CoPt₂Ni (No. 65), biaxial ε∥ = +2%, (010) plane | DFT (PBEsol) | unit-cell edge length a: 5.453 Å | b: 7.049 Å | c-axis lattice parameter: 2.724 Å | mass per unit volume: 16.11 g cm⁻³ | average nearest-neighbor distance: 2.611 Å | shortest Pt–neighbor distance in the first coordination shell: 2.611 Å
TiCoNiSi₆ (No. 107), +4.5% [100] uniaxial strain | DFT (PBE) (remark: doubtful: the k-mesh, or the interpolation on it, may be too coarse) | density of states within about 0.2 eV of the Fermi energy: 0.359 states/eV per atom
Li2VBiO6 (R3) | AM05 | atomic volume: 11.3 Å3/atom
Zr₃TiO₆Se₂ (No. 6), P = 6 GPa | DFT (PBE) | harmonic average of the effective mass of holes over crystal directions: 0.564 m0
Sr₃PbTi₂O₉ (No. 123) | DFT (PBE) | atomic volume: 13.4 Å3/atom
ZnSiCl₆, two-dimensional (2D) nanosheet | DFT (PBEsol) (remark: without LO-TO splitting) | highest Γ-point phonon frequency: 473 1/cm
PdNi₃GeSi₃ (No. 6) | PET-OMat-S (machine-learned potential) (remark: without LO-TO splitting) | highest Γ-point phonon frequency: 377 1/cm
Ga₃AlN₂As₂ (No. 156) | DFT (PBEsol) | mass per unit volume: 5.256 g cm⁻³ | average nearest-neighbor distance: 2.088 Å | unit-cell edge length a: 3.544 Å | c-axis lattice parameter: 12.02 Å | average of the 4 shortest interatomic distances from the As site: 2.369 Å
Sn₂ZrTiO₆ (No. 99) | DFT (PBEsol) | atomic volume: 13.4 Å3/atom
CrTeO₆ (No. 99) | DFT (PBEsol) | atomic volume: 12.9 Å3/atom
FeAg (R-3m), +1.6% biaxial strain in the (10-10) plane | DFT (PBE) | atomic volume: 15.4 Å3/atom
10H-SiC (No. 156), +1.2% [11̄00] uniaxial strain | DFT (r2SCAN) | me*: 0.47 m0 [lab value: unstrained SiC (α, wurtzite, P63mc): electron mass 0.6 m_e]
Co₂Au₂In₃Al₃ (No. 6), biaxial ε∥ = +2.4%, (001) plane | DFT (PBE) (remark: doubtful) | longest center-to-vertex distance in the Al coordination polyhedron: 3.009 Å
BaMg₂ (No. 194) | DFT (PBEsol) | mass per unit volume: 3.181 g cm⁻³ | average nearest-neighbor distance: 3.376 Å | unit-cell edge length a: 6.553 Å | c-axis lattice parameter: 10.44 Å | average of the 16 shortest interatomic distances from the Ba site: 3.859 Å [lab value: a = 6.64, c = 10.66 Å (C14)]
face-centered cubic Rh | DFT-LDA | atomic volume: 13.3 Å3/atom [lab value: volume 13.75 Å³/atom (diffraction)]
HfMoZr2Te8, sheet | AM05 | formation energy from the elements: -0.60 eV per atom